Calculated properties

| Crystal | Symmetry | Case | Theory | Result | measured |
|---|---|---|---|---|---|
| TaPdCu | No. 187 | - | HSE06 | formation energy from the elements -0.19 eV per atom | - |
| Mg4NiRh | No. 65 | - | GGA-PBEsol | bulk modulus K 60 GPa | - |
| Sc2MoGa3 | No. 166 | - | r²SCAN | formation energy from the elements -0.52 eV per atom | - |
| Sb2O3 | Pccn | - | GGA-PBEsol | average volume per atom 16.4 A^3/atom | volume 16.56 Å³/atom (diffraction) |
| Sr2GaSbO6 | No. 87 | - | GGA-PBEsol | formation energy from the elements -2.31 eV per atom | - |
| Na2HgS2 | No. 139 | at the lattice parameters of Na2HgSe2 | r²SCAN | average distance from each atom to its closest neighbor 2.610 Å; mean first-shell distance ⟨R⟩ for the S site 2.332 Å | - |
| ZnAsS3 | No. 12 | - | rVV10 | lowest optical-branch frequency at the BZ center (negative for an imaginary mode) 31.84 cm-1 | - |
| LiAl2NbO6 | No. 146 | - | MACE-MPA-0 (machine-learned potential) | formation energy from the elements -2.82 eV per atom | - |